{"formula": "hexagonal Mn5Si3", "sg": "P63/mcm", "xc": "r²SCAN+rVV10", "volume [Å³/atom]": 12.5, "experiment": "volume 12.38 Å³/atom (diffraction)"}
{"formula": "L12 NbRh3", "xc": "PET-MAD (a learned potential that was trained on r²SCAN), at its own relaxed structure and not DFT's", "volume [Å³/atom]": 14.5, "experiment": "volume 14.43 Å³/atom (diffraction)"}